Computed values

| compound | symmetry | system | method | remark | result | measured |
|---|---|---|---|---|---|---|
| AsLu₂O₈P | I4̄m2 | under biaxial strain of -0.8% in the (100) plane | SevenNet-0+D3(BJ) (machine-learned potential) | - | energy relative to the unstrained cell 1.778 meV/atom; mean in-plane stress, positive in tension -3.024 GPa | - |
| Cl₆CsGe₂K | P4/mmm | under 1.5 GPa | PBEsol | - | theoretical smallest direct gap 0.208 eV | - |
| Be₂ClLuN₂ | P6̄m2 | - | PBE | - | electron effective mass 0.91 electron masses | - |
| aluminium orthophosphate | I4̄ | under biaxial strain of -1% in the (001) plane | r²SCAN | - | lowest optical phonon at the zone centre (negative if imaginary) 133.0 cm⁻¹; mean electronic relative permittivity 2.110; long-wavelength refractive index (mean over directions) 1.452; birefringence (extraordinary less ordinary index) 0.006 | unstrained AlPO4 (P3221): electronic permittivity = 2.35 (along c, optical value quoted from Weber's handbook); unstrained AlPO4 (berlinite, P3121): refractive index = 1.524 (at 589 nm) |
| zinc monosulfide | P6₃/mmc | - | PBEsol | - | energy relative to the P63mc structure 293.9 meV/atom | - |
| AlMo₂TaW₄ | P4/mmm | - | SCAN | - | density of states within about 0.2 eV of the Fermi level 0.735 states/eV per atom | - |
| Cs4SnGeBr12 | R-3m | +3.38% shear strain between [1-100] and [0001] | PBEsol | - | mean distance to the nearest neighbour 2.824 Å; shortest distance from Ge to its first shell of neighbours 2.490 Å; longest distance from Ge to its first shell of neighbours 2.499 Å | - |
| tetragonal thallium indium telluride | I4/mcm | - | SevenNet-l3i5 (machine-learned potential) | - | volume 34.8 Å³ per atom | volume = 32.28 Å³/atom (diffraction) |
| Fe₂GeSi | P6̄m2 | - | r²SCAN | - | density of states within about 0.4 eV of the Fermi level 0.603 states/eV per atom; spin polarisation near the Fermi level -10.59 %; largest spin moment on one atom 1.883 μB | - |
| cadmium dibromide | - | sheet, +1.5% in-plane biaxial strain | r²SCAN | without LO-TO splitting | highest zone-center phonon 174 cm⁻¹ | - |
| Fe₃Mn | R3̄m | - | MEAM (force field) | - | shear modulus (Hill average) 80.08 GPa; Young's modulus (Hill average) 206.8 GPa; elastic constant C11 296.2 GPa; elastic constant C12 109.2 GPa; elastic constant C13 88.06 GPa; elastic constant C33 322.6 GPa | - |
| Mo₃N₄W | P3̄m1 | - | PBE | - | density of states within about 0.2 eV of the Fermi level 0.377 states/eV per atom; shear modulus (Hill average) 212.6 GPa; Young's modulus (Hill average) 532.5 GPa; elastic constant C11 611.8 GPa; elastic constant C12 213.4 GPa; elastic constant C13 208.3 GPa | - |